Computed values

Compound, Space group, Functional, Result, expt.
orthorhombic lead hafnate, Pbam, r2SCAN, volume 14.1 Å³ per atom, volume 14.12 Å³/atom (diffraction)
hexagonal Zr₃Ti₃NiAs₂, P-62m, r2SCAN, states at the Fermi level per eV per atom of its element (Zr 4d) 0.81; states at the Fermi level per eV per atom of its element (Ti 3d) 1.05; states at the Fermi level per eV per atom of its element (Ni 3d) 0.51; states at the Fermi level per eV per atom of its element (As 4s) 0.009; states at the Fermi level per eV per atom of its element (As 4p) 0.062, -
orthorhombic CaPdGa₂Ge, Imm2, r2SCAN, interband ε2 (0.5 eV) 15; interband ε2 (0.75 eV) 19; interband ε2 (1 eV) 20; interband ε2 (1.25 eV) 21; interband ε2 (1.5 eV) 17; interband ε2 (2 eV) 18, -
orthorhombic CoPt₃, Imm2, r2SCAN, site moments (Co) 2.30 μB, "CoPt3 (Pm-3m): ordered moment 1.64 μB (for Co, polarized neutron diffraction)"
orthorhombic thallium(I) chloride, Cmcm, r2SCAN+rVV10, mean Bader basin volume (Tl) 28.7 Å³; mean Bader basin volume (Cl) 30.0 Å³, -
Ru2Rh, Cm, r2SCAN, volume 13.6 Å³ per atom, -
C4H9Br2NO2Pb2, P-1, r2SCAN+rVV10, hole mass (at 24° from [011]) 1.0 m_e; hole mass (at 17° from a) 1.6 m_e; hole mass (at 12° from [11−1]) 1.8 m_e, -
trigonal TlBaBiBr₆, P-31c, r2SCAN+rVV10, "electrons per atom (filled shells, Tl 6s) 2.0; band centre from the valence band top (filled shells, Tl 6s) -3.51 eV; electrons per atom (filled shells, Tl 6p) 0.8; electrons per atom (filled shells, Ba 5p) 6.0; band centre from the valence band top (filled shells, Ba 5p) -11.88 eV; electrons per atom (filled shells, Bi 6s) 2.0", -